According to PBE, InGaAsBi (Pmm2, orthorhombic) (using the InGaAsSb cell parameters) (remark: doubtful) has a density of states N(E) averaged over approximately EF ± 0.2 eV of 0.069 states/eV per atom.
At the PET-OMAD-S (machine-learned potential) level, AgB3P3 (Pm) shows a ΔHf of 0.2 eV atom⁻¹.
At the PBEsol level, yttrium niobate (YNbO4) (Imm2, orthorhombic) shows a cell volume per atom of 22 Å3/atom. As measured, YNbO4 (C2/c) has a volume of 12.36 Å³/atom (diffraction).
At the PBEsol level, TiNiSi2 (P4/mmm) shows a frequency of the lowest Γ-point optical mode (negative values denote imaginary frequencies) of 62.89 1/cm.
At the GFN1-xTB (tight binding) level, In2Ga2SbAs3 (R3m, rhombohedral) shows a cell volume per atom of 27 Å3/atom.
According to PBEsol, a sheet of TaWS4 (+0.75% uniaxial strain in its plane, at right angles to a shortest lattice vector) has a calculated bandgap energy of 0.0 eV.
At the PBE level, VMoS2 (P-3m1, trigonal) shows a density of states N(E) averaged over approximately EF ± 0.2 eV of 0.748 states/eV per atom and an average Fermi velocity of 4.370 10⁵ m/s.
According to PBE, AuLi3 (P4/mmm, tetragonal) (remark: doubtful) has a density of states N(E) averaged over approximately EF ± 0.2 eV of 0.338 states/eV per atom and an average Fermi velocity of 8.311 10⁵ m/s.
According to PBE, Hf3NbFe8 (P3m1) has a magnetic moment of 1.0 Bohr magnetons per atom.
According to HSE06@PBE, ZrPtS4 (P2/m) (+1.2% uniaxial strain along [010]) has a calculated bandgap energy of 1.2 eV.
At the PET-OMat-S (machine-learned potential) level, PdNiGe2 (Pmn21, orthorhombic) (shear strain of +3.6% between the [100] and [001] directions) shows a strain energy per atom of 3.479 meV atom⁻¹ and a σ_shear of 2.022 GPa.
At the HSEsol level, gallium oxide (Ga2O3) (R-3, rhombohedral) (using the Al2O3 cell parameters) shows a calculated bandgap energy of 5.7 eV. As measured, unstrained Ga2O3 (C2/m) has a band gap of 4.9 eV (direct).